formula	symmetry	method	volume per atom [Å³/atom]	lab value
TlCuZrSe3	Cmcm	DFT (r2SCAN)	24.1	-
BaPt2	Fd-3m	r2SCAN+rVV10	20.9	-
NiAs-type PtSb	-	DFT (r2SCAN)	20.9	volume 20.10 Å³/atom (diffraction)
Ba3Pt8Tl	No. 160	DFT (r2SCAN)	20.6	-
KBaVO4	No. 62	r2SCAN+rVV10	16.6	volume 16.99 Å³/atom (diffraction)
FeCu47Sn16	No. 8	DFT (r2SCAN)	14.1	-
4H-gallium selenide	-	r2SCAN+D4	24.7	volume 24.41 Å³/atom (diffraction)
RuNb15N16	No. 42	DFT (r2SCAN)	10.7	-